LuCoC2 (space group Amm2) by HSE06+D3 → spin moment of Co 0.00 μB
Ta₂AlC MAX phase (space group P6₃/mmc) by HSE06+D3 → elastic constant C33 388 GPa, elastic constant C44 187 GPa, elastic constant C66 114 GPa
Cs₂AgF₄ (space group Cmce) by optB88-vdW → volume 21 Å³ per atom [experiment: Cs2AgF4 (I4/mmm): volume 21.27 Å³/atom (diffraction)]
LaPd2As2 (space group I4/mmm) by PBEsol → formation energy -0.9 eV per atom
cubic diamond (C) by rev-vdW-DF2 → lattice constant a 3.566 Å [experiment: a = 3.57 Å (diamond, natural diamond)]
rutile FeF2 (space group P42/mnm) by PBEsol → calculated least direct gap 0.66 eV
delta-Er₂S₃ (space group P2₁/m) by PBE+D3 → formation energy -2.2 eV per atom
SrIn₂As₂ (space group P6₃/mmc) by vdW-DF3-opt2 → elastic constant C33 84.9 GPa, elastic constant C44 27.5 GPa, elastic constant C66 31.1 GPa